Computed values

compound	symmetry	system	functional	remark	calculated band gap [eV]	experimental value
Ba2GeO4 (barium orthogermanate)	Pnma, #62	-	HSE06	-	5.93	-
Ba2Br5	Ibam, #72	-	HSE06	-	0.00	-
CuZnIn2	P63/mmc	on the lattice of IrZnIn2	HSE06	-	0.00	-
MgAu2F8	C2/m, #12	-	DSH	-	6.41	-
RbK3Na2As2	P3m1, #156	-2% [11-20] uniaxial strain	HSE06	-	0.67	-
HfMn2O6	P-31m	-	HSE06	not the ground state	3.55	-
La2Ag3Si	Pmm2	-	N12	-	0.00	-
Ba3Lu4O9	R3, #146	+0.75% [1-100] uniaxial strain	HSE06	-	4.98	unstrained Ba3Lu4O9 (R3): band gap 5.64 eV (powder, diffuse reflectance)